Task: estimate the r²SCAN+U result for Mo2O5 (Pmmn).
Answer: mean atomic volume 13.8 Å³/atom

Q: What does r²SCAN+rVV10 give for Si2TeS (Cc)?
A: The mean atomic volume is 26.2 Å³/atom.

Task: estimate the DFT (LDA) result for MgPdS2 (C2/m).
Answer: mean atomic volume 17.6 Å³/atom

Task: estimate the DFT-HSE06 result for Lu4SnGe2O12 (Cm).
Answer: mean atomic volume 11.8 Å³/atom

Task: estimate the r²SCAN+rVV10 result for Rb₄Hf₂O₂F₁₀ (C2/m).
Answer: mean atomic volume 15.7 Å³/atom

Task: estimate the DFT-r2SCAN result for Ti₅Sb₃ (P6₃/mcm).
Answer: mean atomic volume 19.0 Å³/atom
In experiments on Ti5Sb3 (Pnma), the volume is 19.00 Å³/atom (diffraction).

Task: estimate the DFT-HSE06 result for AlZn₂PN₄ (Pmn2₁).
Answer: mean atomic volume 10.4 Å³/atom

Task: estimate the DFT-r2SCAN result for AlZn₃Cu₄ (R3̄m).
Answer: mean atomic volume 12.5 Å³/atom